## Ba2CuH6 in Fm-3m
DFT (r2SCAN) results
mass per unit volume: 4.65 g/cm^3
energy above the convex hull of competing phases: 72 meV per atom
cohesive energy: 2.82 eV atom⁻¹
DOS at EF: 0.24 per eV per atom

## SrIn2P2 in P6_3/mmc, no. 194
r2SCAN+rVV10 results
magnetic moment per atom: 0.00 μB per atom

## NaBO2 in P2_1/c, no. 14
DFT (r2SCAN) results
mass per unit volume: 2.14 g/cm^3
energy above the convex hull of competing phases: 43 meV per atom
cohesive energy: 5.63 eV atom⁻¹
experiment: NaBO2 (R-3c): density = 2464 kg/m³ (298 K)

## LiBiCl4 in P-1, no. 2
r2SCAN, of the electrons alone, at long wavelengths results
optical anisotropy Δn: 0.133
optical index n: 1.960

## Sc2(CN2)3 in C2/m, no. 12
r2SCAN+rVV10 results
formation energy per atom: -0.85 eV atom⁻¹

## TbNiIn2 in Cmcm
DFT (r2SCAN) results
remark: 4f levels left out
computed energy gap: 0.00 eV

## InSnSeCl in Pmn2_1, no. 31
vdW-DF3-opt2 results
magnetic moment per atom: 0.00 μB per atom

## ScTi2PtN in I4/mcm, no. 140
r2SCAN+rVV10 results
magnetic moment per atom: 0.00 μB per atom

## Hg3O2Cl2 in I2_13, no. 199
DFT (r2SCAN) results
computed smallest direct gap: 1.50 eV

## SrMg2Sn2 in P4/nmm, no. 129, wavelength: 633, thickness: 10
r2SCAN+rVV10, from the optical spectrum results
Drude plasma frequency: 4.36 eV

## NaOH in R3m, no. 160
DFT (r2SCAN) results
ion-clamped dielectric constant: 2.19
frequency of the softest optical mode at the Brillouin-zone center: 219 1/cm
highest optical phonon frequency for q → 0 including the nonanalytic term: 3736 1/cm

## Cs2VSbO6 in P21/m
hybrid DFT (HSE06) results
computed energy gap: 4.40 eV

## PdZrCl6 in C2/m, no. 12
r2SCAN+rVV10 results
magnetic moment per atom: 0.00 μB per atom

## InBr in Cmcm, no. 63
r2SCAN+rVV10 with independent particles and HSE06's gap, where absorption reaches 1 per μm results
remark: by direct transitions alone, 0.50 eV above the indirect gap
threshold energy hν for an absorption coefficient of 1 per micron: 1.71 eV

## ZnGe2Se3 in R3m, no. 160
r2SCAN+rVV10, without spin-orbit coupling, averaged at 300 K results
direction-averaged hole mass: 0.49 m_e

## LiSmSe2 in P3m1, no. 156
the free ion's multiplets results
300 K effective moment of the f-block ion in the free-ion limit: 1.6 μB

## RaB2S4 in I4
hybrid DFT (HSE06) results
computed energy gap: 3.90 eV

## ScVB4 in P6/mmm, no. 191
DFT (r2SCAN) results
minimum over directions of the r2SCAN phonon-limited resistivity ρ at room temperature: 8.95 μΩ-cm

## Zr2TiGeO8 in Cmmm
DFT (r2SCAN) results
volume per atom: 11.4 Å3/atom

## V4AlGeC2 in P-6m2, no. 187
DFT (r2SCAN) results
volume per atom: 11.8 Å3/atom

## LiNbF6 in Fm-3m, no. 225, gap: own, wavelength: 589, thickness: 500
r2SCAN with independent particles and r2SCAN's gap, at 589 nm results
index of refraction at λ = 589 nm (if hν is below the direct bandgap): 1.56
optical birefringence at λ = 589 nm (provided ħω is below the direct bandgap): 0.000

## HfTaSe4 in P2/m, no. 10
DFT (r2SCAN) results
transport spin polarization (negative if minority spins dominate): 0.0 %
smallest unscreened plasma frequency for any polarisation direction: 1.11 eV
ħω_p (largest principal component): 4.46 eV
ρ0λ: 23.3 10⁻¹⁶ Ω m²
ρλ along the best axis: 14.7 10⁻¹⁶ Ω m²
resistivity times electron mean free path along the axis where the product is largest: 222.3 10⁻¹⁶ Ω m²

## K2MgPb6 in P-3m1
DFT (r2SCAN) results
magnetic moment per atom: 0.00 μB per atom

## SrNi2P2 in I4/mmm, no. 139
DFT-PBEsol results
ratio of the resistivity along the least conductive direction to that along the most conductive: 1.77
phonon contribution to the resistivity at room temperature along the best-conducting axis: 28.03 μΩ-cm
resistivity of a square wire of width 8 nm at room temperature: 37.0 μΩ-cm

## ScTiTaO6 in P2_1/c, no. 14
DFT (r2SCAN) results
volume per atom: 11.2 Å3/atom

## K3Nb3O6(BO3)2 in P31m, no. 157
r2SCAN+rVV10 results
min. optical phonon freq.: 80 1/cm
highest optical phonon frequency for q → 0 including the nonanalytic term: 1416 1/cm
total width of the hyperbolic bands: 509 1/cm
lowest IR-active phonon frequency: 80 1/cm

## Bi2S3 in Pnma, no. 62
r2SCAN, of the electrons alone, at long wavelengths results
optical anisotropy Δn: 0.502
optical index n: 3.370

## Cu2SnBr6 in R-3, no. 148
optB86b-vdW results
magnetic moment per atom: 0.00 μB per atom

## MoB2 in P6_3/mmc, no. 194
DFT (r2SCAN) results
volume per atom: 9.6 Å3/atom
experiment: MoB2 (P6/mmm): volume = 8.36 Å³/atom (diffraction)

## zinc-blende CuI
r2SCAN, of the electrons alone results
optical anisotropy Δn: 0.000
optical index n: 2.399
experiment: refractive index = 2.346 (at 589 nm, 298 K)

## PbLa2S4 in I-42d, no. 122
DFT (r2SCAN) results
ion-clamped dielectric constant: 8.42

## Hg3Ga2S2Br4 in Pnnm, no. 58
the Bethe-Salpeter equation (on r2SCAN's bands) results
BSE-calculated electron–hole binding energy of the lowest-lying spin-singlet exciton: 0.323 eV
splitting between the lowest singlet and the lowest bright exciton: 0.000 meV
splitting between the lowest singlet and the first non-dark singlet: 0.000 meV
exciton singlet–triplet splitting: 564.5 meV